Calculated properties

1. tetragonal Sc2RuZn2 intermetallic (I4/mmm), (1 1 0) surface, 9.1 Å thin film: HSE06 hybrid DFT calculated band gap 0.00 eV
2. orthorhombic ScNbO4 (scandium orthoniobate) (Pnc2): r²SCAN+rVV10 calculated widest gap near the Fermi level 3.801 eV, calculated gap between filled and empty levels 3.801 eV [experiment: ScNbO4 (monoclinic wolframite-type, P2/c): band gap = 4.8 eV (powder, UV-vis diffuse reflectance)]
3. tetragonal Sr2Ag intermetallic (I4/mcm), (1 0 1) surface, 13.2 Å thin film: r2SCAN meta-GGA density of states within about 0.2 eV of the Fermi level 0.802 states/eV per atom
4. rhombohedral Cu2Sn3 intermetallic (R-3c), (0001) surface, 5.2 Å thin film: DFT (PBEsol) surface energy 0.90 J/m2
5. NaAgMnTe2 (P3m1): HLE17 net spin moment of the cell 30.02 μB, largest spin moment on one atom 4.487 μB
6. tetragonal niobium chromium nitride (Nb4CrN5) (I4/m), (0 0 1) surface, 4.3 Å thin film: r²SCAN+rVV10 calculated band gap 0.00 eV
7. trigonal CoPdAu2In intermetallic (P3m1), Ag_In center, 1/6 substitution: r2SCAN meta-GGA density of states within about 0.4 eV of the Fermi level 0.448 states/eV per atom, net spin moment of the cell 0.007 μB, largest spin moment on one atom 2.143 μB, spin polarisation near the Fermi level 0.18 %
8. Ru6ZnSi5 (C2/m), neutral Zn-on-Ru antisite (next to 6 Ru, 6 Si and 2 Zn), 24-atom cell: r²SCAN+SOC density of states within about 0.4 eV of the Fermi level 0.239 states/eV per atom
9. orthorhombic ordered Cd0.5Hg0.25Zn0.25Te (Amm2): HSE06 hybrid DFT calculated widest gap near the Fermi level 1.098 eV, calculated gap between filled and empty levels 1.098 eV
10. monoclinic Ta2Cu3Ga intermetallic (P2/m): vdW-DF-C09 density of states within about 0.4 eV of the Fermi level 0.743 states/eV per atom
11. cubic zinc(II) sulfide, Nb_Zn center, 1/16 substitution: TASK net spin moment of the cell 1 μB, largest spin moment on one atom 0.700 μB
12. monoclinic ordered Cd0.4Hg0.6S0.4Te0.6 (Cm): DFT (PBEsol) volume 30.5 Å³/atom
13. trigonal hafnium titanium selenide (HfTi2Se6) (P-31m): r²SCAN+rVV10 formation energy -1.38 eV/atom
14. monoclinic palladium selenide (Pd5Se4) (P21/c), S_Se center (site 1 of 2), 1/16 substitution: HSE06 hybrid DFT (remark: doubtful: it includes the strain energy of another functional's geometry) substitution energy 0.09 eV
15. tetragonal Sc5ZrIn4 intermetallic (P4/mmm): r2SCAN meta-GGA volume 22.6 Å³/atom
16. SrZnC2N4 (P21/m), O substituting for N (site 2 of 3), 1 in 16: DFT (PBEsol) substitution energy -0.74 eV
17. trigonal ordered WSSe0.5Te0.5 (P3m1), Sb_Te center (site 1 of 2), 1/8 substitution: r²SCAN+rVV10 (remark: doubtful) substitution energy 0.80 eV
18. monoclinic In6As5Sb (C2): r2SCAN meta-GGA calculated gap between filled and empty levels 0.000 eV
19. tetragonal MgGeP2 (magnesium germanium diphosphide) (I-42d), Cd_Ge center, 1/8 substitution: r2SCAN meta-GGA calculated widest gap near the Fermi level 1.724 eV, calculated gap between filled and empty levels 0.000 eV [experiment: undoped MgGeP2 (sphalerite, F-43m): band gap = 2.0 eV]
20. monoclinic Cs3Cd3SCl5Br3 (Cm), mid pair: DFT (PBEsol) net spin moment of the cell 2 μB, largest spin moment on one atom 0.617 μB, interaction energy of the pair (negative for attraction) -0.023 eV
21. triclinic ordered In0.5Ga0.5Se0.875Te0.125 (P1), v_Se⁰ center (site 7 of 7), 32-atom cell, μi = μi(pure element): rVV10 formation energy 2.22 eV
22. hexagonal YNi2Ga intermetallic (P63/mmc), (11-20) surface, 10.2 Å thin film: HSE06 hybrid DFT density of states within about 0.2 eV of the Fermi level 0.454 states/eV per atom
23. CaAuInGa (C2/m), (100) surface, 10.4 Å film: HSE06 hybrid DFT (remark: doubtful) density of states within about 0.2 eV of the Fermi level 0.324 states/eV per atom
24. PdCo2Ge2 (P4/mbm): DFT (PBEsol) density of states within about 0.2 eV of the Fermi level 0.576 states/eV per atom
25. monoclinic ordered Mg0.375Zn0.625Se0.5Te0.5 (Pm), Sb_Te center (site 3 of 4), 1/8 substitution: DFT (PBEsol) calculated widest gap near the Fermi level 0.718 eV, calculated gap between filled and empty levels 0.000 eV
26. monoclinic tin sulfide (Sn5S6) (C2/m), (1 1 0) surface, 11.8 Å thin film: HSE06 hybrid DFT mean distance to the nearest neighbour 2.578 Å, distance between the film's outermost nuclei 10.63 Å, shortest distance between two atoms 2.503 Å
27. tetragonal Sr3SiO5 (strontium oxyorthosilicate) (P4/ncc): DFT-LDA (remark: doubtful: it includes the strain energy of another functional's geometry) formation energy -3.34 eV/atom
28. cubic zirconium tin oxide (Zr3SnO8) (P-43m), Ga_Sn center, 1/4 substitution: r2SCAN meta-GGA net spin moment of the cell 1 μB, largest spin moment on one atom 0.087 μB
29. ScZr2Zn5 (I4/mmm): r2SCAN meta-GGA formation energy -0.32 eV/atom
30. tetragonal Y5PtAu4 intermetallic (P4/mmm), (1 0 1) surface, 13.9 Å thin film: DFT (PBEsol) density of states within about 0.2 eV of the Fermi level 0.676 states/eV per atom
31. monoclinic cesium gold fluoride (CsAu2F7) (C2/c), (0 0 1) surface, 12.6 Å thin film: HSE06 hybrid DFT surface energy 0.07 J/m2
32. monoclinic Mg3Ag2Ga9 intermetallic (C2/m): r2SCAN meta-GGA (remark: doubtful) density of states within about 0.4 eV of the Fermi level 0.251 states/eV per atom